First-principles data

PBE predicts that hexagonal La2O3 (space group P-3m1) (uniaxially strained by +1% along [1-100]) (remark: doubtful) has a hole effective mass (harmonic mean over directions) of 1.595 m_0.
PBE predicts that the lutetium bismuth aluminum oxide LuBiAl2O6 (space group R3) has a hole effective mass (harmonic mean over directions) of 1.610 m_0.
PBE predicts that the hafnium titanium oxide HfTi3O8 (space group P2/m) (-1% biaxial strain parallel to (001)) has a hole effective mass (harmonic mean over directions) of 2.563 m_0, an energy relative to the unstrained structure of 2.081 meV atom⁻¹ and a half-trace of the in-plane stress tensor (compression negative) of -2.994 GPa.
BLYP gives the cesium platinum telluride CsPt2Te3 (space group R-3m) a hole effective mass (harmonic mean over directions) of 0.655 m_0.
r2SCAN gives Sr2InTaO6 (space group Fm-3m) (remark: doubtful) a hole effective mass (harmonic mean over directions) of 1.289 m_0.
PBEsol predicts that wurtzite InP (-3% biaxial (11-20) strain at constant perpendicular cell length) has a hole effective mass (harmonic mean over directions) of 0.192 m_0, an energy relative to the unstrained structure of 24.86 meV atom⁻¹ and a half-trace of the in-plane stress tensor (compression negative) of -5.368 GPa. Experiment gives InP (P63mc) a hole mass of 0.81 m_e (nanostructure, along c, magneto-photoluminescence up to 29 T).
GLLB-SC gives high tridymite (SiO2) (+0.8% biaxial strain parallel to (10-10)) (remark: doubtful) a hole effective mass (harmonic mean over directions) of 1.644 m_0.
PW91 predicts that the barium zirconium titanium oxide Ba3ZrTi2O9 (space group Cmmm) (uniaxially strained by -1.6% along [100]) (remark: doubtful) has a hole effective mass (harmonic mean over directions) of 1.242 m_0.